DFT results

DFT-PBEsol gives Al2As2GaSb (Imm2) a mean atomic volume of 24.8 Å³/atom.

DFT-PBE predicts that BaSrTi2O6 (P4/mmm) (+1.2% biaxial strain in the (100) plane) has a mean atomic volume of 12.9 Å³/atom.

MACE-MPA-0 (machine-learned potential) predicts that GeSc2Se2Te2 (Imm2) has a mean atomic volume of 27.2 Å³/atom.

DFT-PBEsol gives Fe6CoPt (P4/mmm) (+3% biaxial strain in the (001) plane) a mean atomic volume of 12.0 Å³/atom.

r²SCAN+D3(BJ) predicts that Br2Cu (C2/m) has a mean atomic volume of 24.6 Å³/atom. Measurements on it find a volume of 25.58 Å³/atom (293 K, diffraction).

DFT (r2SCAN) predicts that AlCs2GaS4 (C2) (+1.2% (001) biaxial strain) has a mean atomic volume of 32.0 Å³/atom.

DFT-PBE gives InSr3 (Fm-3m) a mean atomic volume of 40.6 Å³/atom.

PET-OMAD-S (machine-learned potential) predicts that NbO5Ta (P21/m) (+3% (001) biaxial strain) has a mean atomic volume of 14.3 Å³/atom.

DFT-PBE gives rock-salt AgCl (Fm-3m) a mean atomic volume of 22.0 Å³/atom. Experimentally, AgCl (Fm-3m) has a volume of 21.33 Å³/atom (diffraction).

rev-vdW-DF2 gives Pb2SeTe (Pmc21) a mean atomic volume of 32.3 Å³/atom.

DFT-PBEsol predicts that C7NbTa6 (R-3m) (+1% (0001) biaxial strain) has a mean atomic volume of 11.1 Å³/atom.

MACE-MPA-0 (machine-learned potential) predicts that RuCu2Al6 (I4/mmm) (at 4.5 GPa) has a mean atomic volume of 15.8 Å³/atom.

PET-OMat-S (machine-learned potential) predicts that HfO9Sr3Zr2 (P4/mmm) has a mean atomic volume of 14.4 Å³/atom.

SevenNet-l3i5 (machine-learned potential) gives C2NbTa (Pmma) a mean atomic volume of 11.3 Å³/atom.

DFT-PBEsol predicts that AlGaNiPd (P4mm) has a mean atomic volume of 13.0 Å³/atom.

SCAN predicts that wurtzite AsGa has a mean atomic volume of 22.8 Å³/atom. Measurements on AsGa (F-43m) find a volume of 22.59 Å³/atom (diffraction).

PET-OMat-S (machine-learned potential) predicts that CdCoMg2O4 (Pm) has a mean atomic volume of 13.4 Å³/atom.

PET-MAD-S 1.6 (machine-learned potential) predicts that PtSn4 (Ccce) (-2.4% (001) biaxial strain) has a mean atomic volume of 23.3 Å³/atom. In experiments on unstrained PtSn4 (Ccce), the volume is 23.39 Å³/atom (diffraction).

DFT (LDA) gives AlAs2CuPb (Pmmm) a mean atomic volume of 24.7 Å³/atom.

DFT (LDA) gives Ni2PtRuSi4 (Pm) (+1.6% (001) biaxial strain) a mean atomic volume of 13.0 Å³/atom.

MACE-MPA-0 (machine-learned potential) predicts that GeO2Pd (R-3m) (-1.2% (0001) biaxial strain) has a mean atomic volume of 12.3 Å³/atom.

DFT-PBEsol predicts that HgS2SeZn2 (P3m1) has a mean atomic volume of 22.2 Å³/atom.

MACE-MPA-0 (machine-learned potential) predicts that N4Nb3Ta (Pm-3m) has a mean atomic volume of 11.0 Å³/atom.

MACE-MPA-0 (machine-learned potential) gives Se4SiSn (P-3m1) a mean atomic volume of 45.6 Å³/atom.

PBE+D3(BJ) predicts that CdSSeZn (P3m1) has a mean atomic volume of 23.8 Å³/atom.

DFT (r2SCAN) predicts that wurtzite AlSb (P63mc) has a mean atomic volume of 29.6 Å³/atom. When AlSb (F-43m) is measured, the volume is 28.86 Å³/atom (diffraction).

DFT-PBE gives CaGa2P2 (P63/mmc) (+0.8% (0001) biaxial strain) a mean atomic volume of 21.7 Å³/atom.

PET-OMat-S (machine-learned potential) gives InPt (Pm-3m) a mean atomic volume of 18.3 Å³/atom.

PET-OMAD-S (machine-learned potential) gives Y3AlN4 (P3m1) a mean atomic volume of 15.8 Å³/atom.

PET-MAD-S 1.6 (machine-learned potential) predicts that Mo3N5W2 (P-6m2) (-0.8% (0001) biaxial strain) has a mean atomic volume of 10.0 Å³/atom.

DFT-PBEsol gives B4NbSc (P6/mmm) a mean atomic volume of 9.3 Å³/atom.

PBE+U gives Ag2NiF5 (C2/c) a mean atomic volume of 13.7 Å³/atom.